Simulation summary

1. tetragonal Cu<sub>6</sub>HfSb (P4/mmm, No. 123): r2SCAN calculated bandgap energy 0.0 eV
2. tetragonal Bi<sub>3</sub>Ca<sub>7</sub>O<sub>2</sub> (I4/mmm, No. 139): HISS calculated bandgap energy 0.0 eV
3. trigonal Co<sub>2</sub>IrZr<sub>3</sub> (P-3m1, No. 164): r²SCAN-L net magnetic moment μ 0.5 Bohr magnetons per atom
4. orthorhombic Al<sub>6</sub>CoCu<sub>4</sub>Fe (Amm2, No. 38): HSE06 ΔH<sub>f</sub> -0.1 eV atom⁻¹
5. monoclinic In<sub>4</sub>PbPd<sub>6</sub>Sn (C2/m, No. 12), (100)-plane biaxial strain: +1%, cell clamped out of plane: r2SCAN N(E) within ~0.4 eV of E<sub>F</sub> 0.306 states/eV per atom, strain-induced change in total energy 2.692 meV per atom, mean in-plane stress (negative in compression) 2.279 GPa
6. tetragonal Al<sub>4</sub>C<sub>2</sub>SSe (I-4, No. 82): SOGGA mean atomic volume 16 Å^3/atom
7. tetragonal Bi<sub>3</sub>CoLa<sub>2</sub>Rh<sub>4</sub> (P-4m2, No. 115): r2SCAN ρ 10.37 g/cm³, average nearest-neighbor distance 2.794 Å, unit cell dimension a 4.473 Å, length of lattice vector c 11.01 Å, average nearest-neighbor distance at the 4-coordinate Co site 2.617 Å
8. orthorhombic Ag<sub>2</sub>F<sub>5</sub>OP (Imm2, No. 44): mBJ calculated bandgap energy 4.9 eV
9. orthorhombic Cr<sub>2</sub>InMo<sub>3</sub>V<sub>6</sub> (Immm, No. 71), at p = 12 GPa: CHGNet 0.3.0 (machine-learned potential) mean atomic volume 13 Å^3/atom
10. tetragonal Al<sub>4</sub>CuNiRu<sub>2</sub> (P4mm, No. 99): MACE-MPA-0 (machine-learned potential) wavenumber of the lowest-lying optical phonon at the Brillouin zone centre (negative if imaginary) 94.24 cm^-1
11. rhombohedral AlCo<sub>6</sub> (R-3, No. 148), at p = 6 GPa: MS0 calculated bandgap energy 0.0 eV
12. orthorhombic P<sub>4</sub>Ru (C222<sub>1</sub>, No. 20): LDA mean atomic volume 15 Å^3/atom; vs measured: P4Ru (P-1): volume = 15.44 Å³/atom (diffraction)